DFT results

Calculations on MgCu (P4/mmm) (on the lattice of MgNi) with HSEsol (remark: without LO-TO splitting) yield a maximum zone-center phonon frequency (no LO-TO splitting) of 302 cm-1. With GFN1-xTB (tight binding), we obtain for Ga2AlP2As (P-3m1) (remark: without LO-TO splitting) a maximum zone-center phonon frequency (no LO-TO splitting) of 232 cm-1. Calculations on tetragonal CaIrAl₄Si₂ (P4/mmm, #123) with HSE06 (remark: without LO-TO splitting) yield a maximum zone-center phonon frequency (no LO-TO splitting) of 459 cm-1. Calculations on chalcopyrite ZnSiP₂ (I4̄2d, #122) (at 2.5 GPa) with r2SCAN (remark: without LO-TO splitting) yield a maximum zone-center phonon frequency (no LO-TO splitting) of 504 cm-1. As measured, ZnSiP2 (I-42d) at ambient pressure has a highest zone-centre phonon of 494 cm⁻¹ (optical phonon spectroscopy). Calculations on tetragonal AgPbSeF (P4/nmm, #129) (under biaxial strain of -1.5% in the (001) plane, other dimensions fixed) with N12 (remark: without LO-TO splitting) yield a maximum zone-center phonon frequency (no LO-TO splitting) of 253 cm-1. With PBEsol, we obtain for orthorhombic LaYRhGe (Amm2, #38) (remark: without LO-TO splitting) a maximum zone-center phonon frequency (no LO-TO splitting) of 196 cm-1. With r2SCAN, we obtain for trigonal ordered Mg₀.₅Zn₀.₅S₀.₂₅Se₀.₇₅ (P3m1, #156) (-2% uniaxial strain parallel to [112̄0]) (remark: without LO-TO splitting) a maximum zone-center phonon frequency (no LO-TO splitting) of 375 cm-1. Calculations on Ti2ZnGe3 (Amm2) (+2% biaxial strain in the (100) plane) with PET-OMAD-S (machine-learned potential) (remark: without LO-TO splitting) yield a maximum zone-center phonon frequency (no LO-TO splitting) of 301 cm-1. With r2SCAN, we obtain for RbAgNa2SeS (Imm2) (on the lattice of RbKNa2SeS) (remark: without LO-TO splitting) a maximum zone-center phonon frequency (no LO-TO splitting) of 245 cm-1. Calculations on rhombohedral Ti₂WB₆ (R3̄m, #166) with PBEsol (remark: without LO-TO splitting) yield a maximum zone-center phonon frequency (no LO-TO splitting) of 888 cm-1. With rVV10, we obtain for monoclinic ordered Mo₀.₅W₀.₅Se₁.₇₅S₀.₂₅ (Cm, #8) (-0.5% uniaxial strain parallel to [001]) (remark: without LO-TO splitting) a maximum zone-center phonon frequency (no LO-TO splitting) of 385 cm-1. With r2SCAN, we obtain for tetragonal LiCa₂AlO₄ (I4̄2m, #121) (remark: without LO-TO splitting) a maximum zone-center phonon frequency (no LO-TO splitting) of 672 cm-1. With SevenNet-l3i5 (machine-learned potential), we obtain for tetragonal Ti₃NbMoGa₃ (P4mm, #99) (remark: doubtful: it relaxed to a cell whose proportions differ from the given one's by over 8%; without LO-TO splitting) a maximum zone-center phonon frequency (no LO-TO splitting) of 259 cm-1. Calculations on antiperovskite Ca₃SnO with optB88-vdW (remark: without LO-TO splitting) yield a maximum zone-center phonon frequency (no LO-TO splitting) of 303 cm-1. Calculations on rhombohedral ordered TiNiGe₀.₅Si₀.₅ (R3m, #160) with SevenNet-l3i5 (machine-learned potential) (remark: without LO-TO splitting) yield a maximum zone-center phonon frequency (no LO-TO splitting) of 331 cm-1. Calculations on trigonal ordered Na₀.₅Li₀.₅BeAs (P3̄m1, #164) with PBEsol (remark: without LO-TO splitting) yield a maximum zone-center phonon frequency (no LO-TO splitting) of 597 cm-1. With HSE06, we obtain for rhombohedral MgMoCl₆ (R3̄, #148) (remark: without LO-TO splitting) a maximum zone-center phonon frequency (no LO-TO splitting) of 349 cm-1. With rVV10, we obtain for trigonal Ir₄S₃OCl₄ (P3m1, #156) (remark: without LO-TO splitting) a maximum zone-center phonon frequency (no LO-TO splitting) of 457 cm-1. With r2SCAN, we obtain for orthorhombic SrGa₂S₂Se₂ (Cccm, #66) (remark: without LO-TO splitting) a maximum zone-center phonon frequency (no LO-TO splitting) of 378 cm-1. Calculations on HgZn3S3Se (P3m1) with Stillinger-Weber (force field) (remark: without LO-TO splitting) yield a maximum zone-center phonon frequency (no LO-TO splitting) of 454 cm-1. With PBEsol, we obtain for rhombohedral YTeF (R3̄m, #166) (remark: without LO-TO splitting) a maximum zone-center phonon frequency (no LO-TO splitting) of 408 cm-1. With HISS, we obtain for tetragonal Hf₄Al (I4/m, #87) (remark: without LO-TO splitting) a maximum zone-center phonon frequency (no LO-TO splitting) of 240 cm-1. With HSE06, we obtain for monoclinic K₃Mg₂BiO₆ (C2/m, #12) (remark: without LO-TO splitting) a maximum zone-center phonon frequency (no LO-TO splitting) of 567 cm-1. With PET-OMat-S (machine-learned potential), we obtain for tetragonal La₂RuPd (P4/mmm, #123) (remark: without LO-TO splitting) a maximum zone-center phonon frequency (no LO-TO splitting) of 146 cm-1.